First-principles data

Ruddlesden–Popper Sr₃Ti₂O₇ (-1.6% biaxial strain in the (001) plane) was studied in r2SCAN meta-GGA, where its volume equals 12.6 Å³ per atom. In the lab, unstrained Sr3Ti2O7 (I4/mmm) shows a volume of 12.92 Å³/atom (diffraction).

Within r2SCAN+D4, MgZn₃Te₄ (P4̄3m) (remark: without LO-TO splitting) is found to have a top optical phonon of 272 cm⁻¹.

Within SOGGA11, Mg₃CdCu₂ (P4/mmm) is found to have a density of states within about 0.2 eV of the Fermi level of 0.305 states/eV per atom.

Rb2TeSOF4 (Cm) was studied in DFT (PBEsol), where its calculated band gap equals 1.95 eV.

Within r2SCAN meta-GGA, SrNi2B2N (I4/mmm) is found to have a density of states within about 0.2 eV of the Fermi level of 0.498 states/eV per atom, a Drude plasma energy (mean over directions) of 4.473 eV, a Drude plasma energy (in the basal plane) of 4.643 eV, a Drude plasma energy (along c) of 4.114 eV, a resistivity times mean free path, ρλ (mean over directions) of 11.24 10⁻¹⁶ Ω m² and a resistivity times mean free path, ρλ (in the basal plane) of 10.79 10⁻¹⁶ Ω m².

GeSi₂ (I4̄m2) was studied in r2SCAN meta-GGA, where its shear modulus (Hill average) equals 66.12 GPa, its Young's modulus (Hill average) equals 159.0 GPa, its elastic constant C11 equals 185.2 GPa, its elastic constant C12 equals 26.88 GPa and its elastic constant C13 equals 55.77 GPa.

CdZn4S3Te2 (R3m) (+1.5% biaxial strain in the (11-20) plane, other dimensions held) was studied in HSE06 hybrid DFT, where its calculated band gap equals 1.14 eV.

Hf₃TiN₄ (Pmm2) was studied in r2SCAN meta-GGA, where its energy of formation equals -1.83 eV per atom.

Within DFT-LDA, dicalcium silicate (C2/c) is found to have an energy of formation of -3.46 eV per atom. As measured, Ca2SiO4 (β, P21/c) has a formation enthalpy of -538 kcal/mol (single crystal, 298 K).

Cu₇Ag (Fm3̄m) was studied in HSE06 hybrid DFT (remark: without LO-TO splitting), where its top optical phonon equals 242 cm⁻¹.

Within DFT (PBEsol), Hg₂OS (Cm) is found to have an energy of formation of -0.20 eV per atom.

InAl₃P₂Sb₂ (Cm) (-2% biaxial strain in the (001) plane) was studied in r2SCAN meta-GGA, where its energy relative to the unstrained cell equals 7.841 meV/atom and its mean in-plane stress, positive in tension equals -2.476 GPa.

Within rev-vdW-DF2, Pd₃Zn (Pmmm) (remark: doubtful: the average over energy may be far from the value at the Fermi level itself, and can even change the other way) is found to have a density of states within about 0.2 eV of the Fermi level of 1.004 states/eV per atom.

Within TASK, TeSe2 (R-3m) (+3% biaxial strain in the (0001) plane) is found to have a calculated smallest direct gap of 0.328 eV.

Na2CdSnTe4 (I-4) was studied in rVV10, where its calculated band gap equals 0.84 eV.

BeZn₂Te₃ (P3m1) (at 1 GPa) was studied in r2SCAN meta-GGA (remark: without LO-TO splitting), where its top optical phonon equals 470 cm⁻¹.

Rb2MnGeS4 (I-42m) (on the lattice of Rb2MnSnS4) was studied in SevenNet-l3i5 (machine-learned potential), where its highest zone-centre vibration of the computed cell equals 361.8 cm⁻¹.

Within HISS+SOC, La₂AgZn₃ (P6̄m2) (remark: doubtful: it relaxed to a cell whose proportions differ from the given one's by over 8%) is found to have a density of states within about 0.2 eV of the Fermi level of 0.887 states/eV per atom.

Zr₄PtCu (I422) was studied in EAM (force field), where its bulk modulus equals 120 GPa.

Within HSE06 hybrid DFT, NbRu₃Si₄ (R3) is found to have a calculated band gap of 0.00 eV.

Within HSE06 hybrid DFT, Co₂NiAl₃ (P4/mmm) is found to have an energy of formation of -0.52 eV per atom.

CSi11 (P-4m2) was studied in DFT-LDA, where its density of states within about 0.4 eV of the Fermi level equals 0.057 states/eV per atom.

Within PET-OMat-S (machine-learned potential), TaNb₂CN₂ (Cm) is found to have a shear modulus (Hill average) of 194.6 GPa, a Young's modulus (Hill average) of 480.9 GPa, a Poisson's ratio (Hill average) of 0.236, a longitudinal speed of sound in a polycrystal of 7.497 km/s, a transverse speed of sound in a polycrystal of 4.409 km/s and an elastic Debye temperature of 649.3 K.

Within GW (G0W0 from HSE06), Mg5NiO6 (C2/m) is found to have a calculated band gap of 6.59 eV.

Within PET-OMAD-S (machine-learned potential), HfSeH₂ (Pmn2₁) (-2% uniaxial strain along [100]) is found to have a volume of 11.4 Å³ per atom.

Ag₂SiSTe₂ (Cmc2₁) was studied in SCAN+rVV10, where its mean electron mass equals 0.15 electron masses.

FeCo₂Pt (P4/mmm) was studied in r2SCAN meta-GGA, where its net moment equals 1.80 μB per atom.

Within r2SCAN meta-GGA, Cs₃TlF₄ (R3m) (+2% biaxial strain in the (0001) plane, other dimensions held) is found to have a lowest optical phonon at the zone centre (negative if imaginary) of 35.27 cm⁻¹.

ZrSn₂S₃Se₃ (P3m1) was studied in SCAN+rVV10, where its calculated smallest direct gap equals 1.497 eV.

Within rev-vdW-DF2, SnPtS₄ (P3̄m1) (at 0.5 GPa) is found to have a volume of 20.4 Å³ per atom.

Within MS-PBEl, NbSi5C6 (P3m1) is found to have a density of states within about 0.4 eV of the Fermi level of 0.186 states/eV per atom.

Within HSE06 hybrid DFT, Ba₄SbTe₂Cl (I4/mmm) is found to have a lattice constant a of 6.957 Å, a lattice constant c of 14.03 Å, a density of 4.705 g/cm³, a mean distance to the nearest neighbour of 3.449 Å and a mean distance from Ba to its 6 nearest neighbours of 3.488 Å.